r²SCAN run on Ca2Ir2Si2C (space group C2/m) finished: field gradient Vzz (Ir) = -14.0 ×10²¹ V/m², field gradient's asymmetry (Ir) = 0.40
r²SCAN + spin-orbit coupling run on FeNi2Te2 (space group P2_1/m) finished: orbital moments (spins along [1 0 −0.05], Fe) = 0.069 μB, orbital moments (spins along [0.07 0 1], Fe) = 0.066 μB
r²SCAN run on IrNiYLa (space group Amm2) finished: field gradient Vzz (Ir) = -14.1 ×10²¹ V/m², field gradient's asymmetry (Ir) = 0.82
r²SCAN with HSE06 band edges run on Hf3Ba4O10 (space group I4/mmm), Al at the Hf position, 4e site, x = 0, y = 0, z = 0.14, in the growth limit that most favours the defect finished: formation energy with Fermi level in mid gap = 0.08 eV
r²SCAN shifted to the HSE06 gap run on K3CaP2O8 (space group C2/m) finished: refractive index at 589 nm = 1.20
G0W0 and the Wannier-Mott model, for the lowest exciton, which may be dark or indirect run on bowieite (rhodium sesquisulfide), r²SCAN-relaxed geometry (remark: with the binding by the Wannier–Mott model) finished: calculated optical gap = 0.75 eV [measured: band gap = 0.8 eV (300 K, thermal activation)]
r²SCAN run on Mg2IrGa (space group P63/mmc) finished: quadrupole coupling size (Ir) = 70.1 MHz, highest NQR line (Ir) = 35.1 MHz
r²SCAN+rVV10 with HSE06 band edges run on SnSe on BiTeI (remark: unreliable, as it has next to no gap) finished: electron barrier from the lower sheet into the upper = 2.087 eV
r²SCAN run on Ga2IrZr6 (space group P-62m), recoil-free γ-ray resonance absorption by iridium-193 finished: quadrupole splitting (Ir) = 7.18 mm/s, field gradient Vzz (Ir) = 46.6 ×10²¹ V/m², field gradient's asymmetry (Ir) = 0.00
r²SCAN run on CoIn2/AlN (0001) finished: interface energy = 1.73 J/m²
r²SCAN + spin-orbit coupling run on Cu2Pd8Ni (space group C2/m) finished: orbital moments (spins along [0.49 0 1], Ni) = 0.082 μB, orbital moments (spins along [0.49 0 1], Cu) = 0.003 μB, orbital moments (spins along b, Ni) = 0.075 μB
HSE06 run on LiV3Cl8 (space group R-3m) finished: sizes of the largest moments within atomic spheres (V) = 2.56 μB
r²SCAN run on Pt3NaB (space group P6/mmm) finished: field gradient Vzz (Pt) = 12.7 ×10²¹ V/m², field gradient's asymmetry (Pt) = 0.52, field gradient Vzz (B) = -0.18 ×10²¹ V/m², quadrupole coupling size (B) = 0.174 MHz, highest NQR line (B) = 0.087 MHz
PBE0 run on rhombohedral LaAlO3 (space group R-3c), N on O's site next to interstitial H finished: transition level above valence band (+5/+4) = 0.72 eV, transition level above valence band (0/-2) = 5.52 eV
r²SCAN run on Pt2V3Ta3 (space group R32) finished: field gradient Vzz (Pt) = 0.71 ×10²¹ V/m², field gradient's asymmetry (Pt) = 0.39
r²SCAN run on Sn4IrCo (space group P4/mmm), recoil-free γ-ray resonance absorption by iridium-193 finished: quadrupole splitting (Ir) = -0.16 mm/s